## ZrNb$_5$C$_4$ in P3m1, trigonal
HSE results
electronic density of states near the Fermi level (within about 0.2 eV): 0.416 states/eV per atom

## Au$_5$Zn$_3$ in P4/mmm, tetragonal, (001) in-plane biaxial strain of +1%
r²SCAN+D4 results
electronic density of states near the Fermi level (within about 0.2 eV): 0.222 states/eV per atom
strain energy: 0.895 meV/atom
mean in-plane stress σ$_∥$ (positive = tensile): 1.016 GPa

## hexagonal PtSn
GGA-PBEsol results
electronic density of states near the Fermi level (within about 0.2 eV): 0.364 states/eV per atom
average band velocity magnitude at E$_F$: 9.809 10⁵ m/s
modulus of rigidity (Hill average): 47.53 GPa
modulus of elasticity (Hill average): 128.8 GPa
elastic modulus C$_{11}$: 186.9 GPa
elastic modulus C$_{12}$: 137.4 GPa

## In$_2$Ga$_2$AsSb$_3$ in R$\bar{3}$m, rhombohedral, uniaxial [0001] strain of -1.5%
DFT-LDA results
remark: doubtful
electronic density of states near the Fermi level (within about 0.2 eV): 0.595 states/eV per atom

## Ge$_2$MnTe$_4$ in R$\bar{3}$m, rhombohedral, (0001) in-plane biaxial strain of +1%
r²SCAN+rVV10 results
electronic density of states near the Fermi level (within about 0.2 eV): 0.417 states/eV per atom
degree of spin polarisation around E$_F$: 58.47 %
highest spin moment of any atom: 3.913 μ_B
mean in-plane stress σ$_∥$ (positive = tensile): 0.917 GPa

## Co8Ge in I4/mmm
GGA-PBEsol results
electronic density of states near the Fermi level (within about 0.2 eV): 0.991 states/eV per atom
degree of spin polarisation around E$_F$: -55.81 %
highest spin moment of any atom: 1.526 μ_B

## Sr2CdAuZn4 in Pm
GGA-PBEsol results
remark: doubtful: it relaxed to a cell whose proportions differ from the given one's by over 8%
electronic density of states near the Fermi level (within about 0.2 eV): 0.565 states/eV per atom

## D019 Ti$_3$Sn
TPSS results
remark: doubtful: the average over energy may be far from the value at the Fermi level itself, and can even change the other way
electronic density of states near the Fermi level (within about 0.2 eV): 1.101 states/eV per atom

## Hf4CN in I-4m2, on the lattice of Ti4CN
N12 results
electronic density of states near the Fermi level (within about 0.2 eV): 0.410 states/eV per atom

## TiV$_5$ in P$\bar{3}$m1, trigonal
r²SCAN results
electronic density of states near the Fermi level (within about 0.2 eV): 1.677 states/eV per atom

## silver antimony telluride (AgSbTe$_2$) in Cmmm, orthorhombic, at the lattice parameters of AuSbTe$_2$
GGA-PBEsol results
electronic density of states near the Fermi level (within about 0.2 eV): 0.408 states/eV per atom
modulus of rigidity (Hill average): 22.01 GPa
modulus of elasticity (Hill average): 59.72 GPa
Poisson's ratio (Voigt–Reuss–Hill average): 0.357
longitudinal wave velocity of the polycrystalline aggregate: 3.582 km/s
shear sound speed (polycrystalline): 1.690 km/s
experimental value: unstrained AgSbTe2 (alloy, Fm-3m): longitudinal speed of sound = 2.758 km/s (97% dense, ultrasonic pulse-echo), transverse speed of sound = 1.629 km/s (97% dense, ultrasonic pulse-echo)

## PdNiInSn in P4mm, tetragonal, at the lattice parameters of PdNiInBi
DFT-LDA results
electronic density of states near the Fermi level (within about 0.2 eV): 0.426 states/eV per atom
average band velocity magnitude at E$_F$: 6.381 10⁵ m/s

## PtPd2Au in P4/mmm, +3% biaxial strain in the (001) plane
WC results
electronic density of states near the Fermi level (within about 0.2 eV): 1.470 states/eV per atom
average band velocity magnitude at E$_F$: 2.691 10⁵ m/s

## MnFe$_4$Pd$_2$Ni in P4/mmm, tetragonal, uniaxial [100] strain of -1.2%
GGA-PBEsol results
electronic density of states near the Fermi level (within about 0.2 eV): 0.909 states/eV per atom
degree of spin polarisation around E$_F$: -10.04 %
highest spin moment of any atom: 2.862 μ_B
strain energy: 1.586 meV/atom
uniaxial stress (tension positive): -2.312 GPa

## BaPd$_2$Sb$_2$ in I4/mmm, tetragonal
MS-B86bl results
electronic density of states near the Fermi level (within about 0.2 eV): 0.408 states/eV per atom

## PtSn4-type IrSn$_4$
r²SCAN results
electronic density of states near the Fermi level (within about 0.2 eV): 0.358 states/eV per atom

## Ti$_5$RuFe$_4$ in P4/mmm, tetragonal
DFT-LDA results
electronic density of states near the Fermi level (within about 0.2 eV): 0.354 states/eV per atom

## Sn$_2$Te$_3$ in R$\bar{3}$m, rhombohedral
DFT-LDA results
electronic density of states near the Fermi level (within about 0.2 eV): 0.505 states/eV per atom

## 1T-silicon ditelluride in P$\bar{3}$m1, trigonal, uniaxial [1$\bar{1}$00] strain of -1.2%
r²SCAN+D4 results
electronic density of states near the Fermi level (within about 0.2 eV): 0.387 states/eV per atom
average band velocity magnitude at E$_F$: 5.251 10⁵ m/s
strain energy: 0.582 meV/atom
uniaxial stress (tension positive): -0.591 GPa

## Co in Pm-3n
GGA-PBEsol results
electronic density of states near the Fermi level (within about 0.2 eV): 1.186 states/eV per atom
degree of spin polarisation around E$_F$: -76.12 %
highest spin moment of any atom: 1.683 μ_B
experimental value: Co (P63/mmc): ordered moment = 1.72 μB (for Co, 0 K, neutron diffraction)

## SrP in C2/m, monoclinic
r²SCAN results
remark: doubtful: the average over energy may be far from the value at the Fermi level itself, and can even change the other way
electronic density of states near the Fermi level (within about 0.2 eV): 0.499 states/eV per atom

## Cu2Sb-type manganese aluminum germanide in P4/nmm, tetragonal, (001) in-plane biaxial strain of -1.5%
HISS results
electronic density of states near the Fermi level (within about 0.2 eV): 0.294 states/eV per atom
degree of spin polarisation around E$_F$: -41.53 %
highest spin moment of any atom: 3.494 μ_B
experimental value: unstrained MnAlGe (Cu2Sb type, P4/nmm): ordered moment = 1.7 μB (for Mn, M(I) site)

## Pt$_6$GeSi$_2$ in Fmmm, orthorhombic, (001)-plane biaxial strain: +1.6%, cell clamped out of plane
r²SCAN results
electronic density of states near the Fermi level (within about 0.2 eV): 0.253 states/eV per atom
strain energy: 12.16 meV/atom
mean in-plane stress σ$_∥$ (positive = tensile): 7.497 GPa

## SnIn$_2$Se$_2$Te$_2$ in I$\bar{4}$m2, tetragonal
WC results
electronic density of states near the Fermi level (within about 0.2 eV): 0.324 states/eV per atom